DFT results

Q: What does r²SCAN give for intermetallic YPt<sub>2</sub>In(20-23) surface in P6<sub>3</sub>/mmc, No. 194?
A: The specific surface energy is 1.33 J m-2.

Task: estimate the r²SCAN result for intermetallic Ca<sub>6</sub>Ag<sub>2</sub>Al in Immm, No. 71.
Answer: modulus of rigidity 15 GPa and E-modulus 38 GPa

In experiments on Ba3Ga3N5 (C2/c), the volume is 17.38 Å³/atom (293 K, diffraction).
Q: What does RPBE give for Ba<sub>3</sub>Ga<sub>3</sub>N<sub>5</sub> (barium gallium nitride) in C2/c, No. 15 (compare: mixture)?
A: The volume V from the Hammer–Hansen–Nørskov functional (RPBE) is 18.38 Å³ per atom and the ΔE<sub>f</sub> (RPBE) is -0.357 eV atom⁻¹.

Q: What does r²SCAN+U give for MnSn<sub>2</sub>O<sub>6</sub> (manganese tin oxide) in P4<sub>2</sub>/mnm, No. 136?
A: The density is 6.43 g/cc and the energy relative to competing phases is 40 meV per atom.

Q: What does r²SCAN give for interstitial Co in CaGdO2 in R-3m (remark: with one O atom pushed out of its site)?
A: The lattice volume expansion due to a single cobalt interstitial is 33.3 Å³.

Q: What does HSE give for Na<sub>3</sub>AgSn<sub>2</sub>O<sub>6</sub> (sodium silver tin oxide) in C2/m, No. 12?
A: The theoretical minimum vertical gap between the valence and conduction bands is 2.95 eV, the density is 5.63 g/cc and the energy relative to competing phases is 21 meV per atom.

Q: What does r²SCAN+rVV10 give for Ra<sub>2</sub>IrO<sub>5</sub> (radium iridium oxide) in Pnma, No. 62?
A: The density is 9.57 g/cc, the energy relative to competing phases is -23 meV per atom and the cohesive energy per atom is 5.19 eV atom⁻¹.

Task: estimate the r²SCAN+rVV10 result for Rb<sub>12</sub>O<sub>3</sub>Br<sub>5</sub> in P-62m, No. 189.
Answer: volume 36.0 Å³ per atom

Q: What does r²SCAN+rVV10 give for Sc<sub>7</sub>Cu<sub>2</sub>Te<sub>2</sub> (scandium copper telluride) in Imm2, No. 44?
A: The volume is 21.9 Å³ per atom.

Q: What does r²SCAN give for double perovskite barium indium tantalate(1 0 0) surface (remark: with the H2O split)?
A: The E<sub>ads</sub>(H<sub>2</sub>O) on a metal or metalloid ion is -1.46 eV and the ΔΔE_ads(H<sub>2</sub>O − NH<sub>3</sub>) at a metal/metalloid ion site is -0.42 eV.

Q: What does r²SCAN+U give for Ba<sub>7</sub>La<sub>16</sub>Cu<sub>4</sub>CoPt<sub>4</sub>O<sub>40</sub> in P1, No. 1?
A: The volume is 15.6 Å³ per atom.

Q: What does derived from HSE06, and from the study of doping limits (r²SCAN+rVV10, against HSE06's band edges) give for AgZnGaSe<sub>3</sub> (silver zinc gallium selenide) in Cm, No. 8?
A: The energy difference between the n-type and p-type doping limits is 0.87 eV.

Q: What does r²SCAN give for Na<sub>2</sub>SiTeO<sub>6</sub> in R3, No. 146?
A: The magnetic moment is 0.00 μB/atom.

Task: estimate the RPBE result for palmierite-type strontium orthovanadate(01-15) surface.
Answer: DFT (RPBE) adsorption energy for H* 0.60 eV

Task: estimate the r²SCAN result for intermetallic La<sub>3</sub>Pt<sub>4</sub>In<sub>4</sub> in Immm, No. 71.
Answer: bulk modulus B 99 GPa

Q: What does RPBE give for intermetallic Cu<sub>21</sub>Ag<sub>19</sub>(0 0 1) surface in P1, No. 1?
A: The specific surface energy is 0.65 J m-2.